Task: estimate the MGGAC result for K2Li2PtO4 (C2/m) (+0.5% uniaxial strain along [001]).
Answer: computed band gap E_g 2.2 eV

Task: estimate the r2SCAN result for cubic Ni5Nb (F-43m) (under 6 GPa).
Answer: computed band gap E_g 0.0 eV

Task: estimate the HISS result for tetragonal NiRu2W (I4/mmm) (using the WCo2Ni cell parameters).
Answer: computed band gap E_g 0.0 eV

Task: estimate the PBEsol result for tetragonal Zn3HfTi2 (P4/mmm).
Answer: computed band gap E_g 0.0 eV

Task: estimate the HSE06 result for rhombohedral Ge3SnO6 (R-3).
Answer: computed band gap E_g 2.0 eV

Q: What does HSE06 give for orthorhombic B5N3P2 (Imm2)?
A: The computed band gap E_g is 1.0 eV.

Q: What does HISS give for HfTiSe2Te2 (Pm) (+1% biaxial strain in the (100) plane) (remark: doubtful)?
A: The computed band gap E_g is 0.2 eV.

Q: What does HSE06 give for CuNiO2 (C2/m) (+0.5% biaxial strain in the (001) plane) (remark: doubtful)?
A: The computed band gap E_g is 2.4 eV.
Experimentally, CuNiO2 (phase not stated) has a band gap of 2.4 eV (sol-gel film, grain size 115 nm).

Task: estimate the HSE06 result for wolframite-type scandium tantalate (under biaxial strain of +1.5% in the (010) plane, other dimensions fixed).
Answer: computed band gap E_g 5.6 eV

Task: estimate the HSE06 result for orthorhombic La2MgSr (Pmm2).
Answer: computed band gap E_g 0.0 eV

Q: What does PBEsol give for rhombohedral Zn3MgO4 (R-3m) (under 8 GPa)?
A: The computed band gap E_g is 1.7 eV.
As measured, Mg0.25Zn0.75O (alloy, wurtzite, P63mc) has a band gap of 3.8 eV (film, 300 K, optical absorption).

Q: What does SCAN give for NbTi5C6 (P-3m1)?
A: The computed band gap E_g is 0.0 eV.